DFT results

Mo3MnIr4 [Cmmm] / r²SCAN (remark: doubtful) / average volume per atom: 15 Å3/atom
SmZn5 [P6/mmm] / r²SCAN / average volume per atom: 17 Å3/atom [lab value: volume 17.68 Å³/atom (diffraction)]
Ca2Cl3Cs2FH2 [Cmme] / HSE06 / average volume per atom: 26 Å3/atom
MgMn2PbTe4 [R3m] / HSE06 (remark: not the ground state) / average volume per atom: 36 Å3/atom